DFT results

LaIn6 (space group P4/nbm) | PET-OMat-S (machine-learned potential) | V/N 28 Å³ per atom
L10 AuCu (space group P4/mmm, tetragonal) | MACE-MPA-0 (machine-learned potential) | V/N 15 Å³ per atom; vs expt.: volume = 14.39 Å³/atom (diffraction)
cubic TaNiSi (space group F-43m, cubic) | DFT (PBEsol) | V/N 15 Å³ per atom
monoclinic SnGeSi (space group C2/m, monoclinic) | PET-OMAD-S (machine-learned potential) | V/N 25 Å³ per atom